{"formula": "InGa₃PSb₃", "sg": "Cm", "xc": "DFT-LDA", "average volume per atom [Å³ per atom]": 22.1}
{"formula": "Ba2RuCdO6", "sg": "C2/m", "xc": "r2SCAN meta-GGA", "average volume per atom [Å³ per atom]": 14.3}
{"formula": "tantalum phosphide (TaP)", "sg": "I4₁md", "case": "under biaxial strain of +1.6% in the (001) plane", "xc": "MACE-MPA-0 (machine-learned potential)", "average volume per atom [Å³ per atom]": 15.8}
{"formula": "titanium tin carbide (Ti₂SnC)", "sg": "R3m", "xc": "HSE06 hybrid DFT", "average volume per atom [Å³ per atom]": 14.7}
{"formula": "CsPN₂", "sg": "Fd3̄m", "xc": "SCAN", "average volume per atom [Å³ per atom]": 13.7}
{"formula": "TaNi₅", "sg": "Cmmm", "xc": "MACE-MPA-0 (machine-learned potential)", "average volume per atom [Å³ per atom]": 11.9}
{"formula": "CoNiCuAl₃", "sg": "Amm2", "xc": "DFT (PBEsol)", "average volume per atom [Å³ per atom]": 12.3}
{"formula": "Zr₂WTa₃", "sg": "R3̄m", "xc": "rev-vdW-DF2", "average volume per atom [Å³ per atom]": 19.6}
{"formula": "vacancy-ordered double perovskite Rb₂WCl₆", "sg": "Fm3̄m", "xc": "r2SCAN meta-GGA", "average volume per atom [Å³ per atom]": 27.4, "observed": "volume 27.42 Å³/atom (293 K, diffraction)"}
{"formula": "KYS2", "sg": "P-3m1", "xc": "HSE06 hybrid DFT", "average volume per atom [Å³ per atom]": 26.2, "observed": "KYS2 (R-3m): volume 25.54 Å³/atom (293 K, diffraction)"}
{"formula": "MgZnO₂", "sg": "Pmmn", "xc": "PET-OMat-S (machine-learned potential)", "average volume per atom [Å³ per atom]": 9.9}
{"formula": "PdSbAs", "sg": "Pmn2₁", "case": "under biaxial strain of +0.8% in the (001) plane", "xc": "r2SCAN meta-GGA", "average volume per atom [Å³ per atom]": 21.6}
{"formula": "NbTi2InB", "sg": "P4/mmm", "xc": "HSE06 hybrid DFT", "average volume per atom [Å³ per atom]": 16.2}
{"formula": "Ti2Au2C", "sg": "R-3m", "xc": "DFT-LDA", "average volume per atom [Å³ per atom]": 13.9}
{"formula": "Ti2Ge", "sg": "P4/nmm", "xc": "r2SCAN+rVV10", "average volume per atom [Å³ per atom]": 16.1}
{"formula": "Pd₂CuZn₅", "sg": "I4/mmm", "xc": "DFT-LDA", "average volume per atom [Å³ per atom]": 13.0}
{"formula": "magnesium metasilicate (MgSiO₃)", "sg": "C2/m", "case": "under biaxial strain of +1.6% in the (001) plane", "xc": "optB88-vdW", "average volume per atom [Å³ per atom]": 10.5, "observed": "unstrained MgSiO3 (Pbca): volume 10.42 Å³/atom (diffraction)"}
{"formula": "FeCo", "sg": "Amm2", "xc": "r2SCAN meta-GGA", "remark": "doubtful: it relaxed to a cell whose proportions differ from the given one's by over 8%", "average volume per atom [Å³ per atom]": 11.5, "observed": "FeCo (Pm-3m): volume 11.66 Å³/atom (diffraction)"}
{"formula": "V₂Ru₃Zn", "sg": "P4/mmm", "case": "uniaxial [001] strain of -1.6%", "xc": "DFT (PBEsol)", "average volume per atom [Å³ per atom]": 13.1}
{"formula": "Rb₃OI", "sg": "Pm3̄m", "xc": "HSE06 hybrid DFT", "average volume per atom [Å³ per atom]": 35.3}
{"formula": "Au₂Ni₄In₂BC", "sg": "I4/mmm", "xc": "HISS", "average volume per atom [Å³ per atom]": 13.1}
{"formula": "Co₅NiPt₃", "sg": "P31m", "xc": "SOGGA11", "average volume per atom [Å³ per atom]": 13.1}
{"formula": "Sn₇Si₅C₂", "sg": "R3m", "xc": "optPBE-vdW", "average volume per atom [Å³ per atom]": 23.8}
{"formula": "Cu₃In", "sg": "P6₃/mmc", "xc": "r2SCAN meta-GGA", "average volume per atom [Å³ per atom]": 13.8}